* hexagonal HfGe2 (P6222, hexagonal): hybrid DFT (HSE06) V/N 17.6 Å3/atom [experiment: HfGe2 (Cmcm): volume = 18.03 Å³/atom (diffraction)]
* monoclinic Ga2AlLa3Ca3Si3 (C2, monoclinic): DFT-PBEsol V/N 25.3 Å3/atom
* triclinic ordered MnAs1.5P2.5 (P1, triclinic): DFT (r2SCAN) V/N 15.8 Å3/atom
* SrAl2O4 (Ama2): MS1 V/N 14.0 Å3/atom [experiment: SrAl2O4 (P21): volume = 13.71 Å³/atom (diffraction)]
* orthorhombic PdNb2 (Fmmm, orthorhombic), (100) plane strained biaxially by -1%: rev-vdW-DF2 V/N 16.7 Å3/atom
* tetragonal ordered Cs0.5Rb0.5GaO2 (I-4, tetragonal): r²SCAN+D4 V/N 16.9 Å3/atom
* tetragonal AlGa2As3 (I-4m2, tetragonal): AM05 V/N 23.3 Å3/atom
* orthorhombic Al3RhRu3Nb (Amm2, orthorhombic): OFR2 V/N 13.8 Å3/atom